Experiment gives unstrained CuCr2S4 (Fd-3m) a saturation moment per atom of 0.6571 μB (polycrystal, 4.2 K, pendulum magnetometer). optB88-vdW predicts that CuCr2S4 (space group I41/amd) ((001) biaxial strain, ε = +2%) has a magnetic moment of 0.7 μB per atom.
MACE-MPA-0 (machine-learned potential) gives Nb15Al (space group Pm-3m) a longitudinal speed of sound in a polycrystal of 4.809 km/s, a transverse speed of sound in a polycrystal of 1.512 km/s and an elastic Debye temperature of 195.3 K.
DFT (PBEsol) gives TiV2C2 (space group Immm) an elastic Debye temperature of 788.3 K.
PET-MAD-S 1.6 (machine-learned potential) predicts that delta-TiH2 (space group Fm-3m) (-1% uniaxial strain along [110]) has a lowest optical phonon at the zone centre (negative if imaginary) of 1144 cm⁻¹.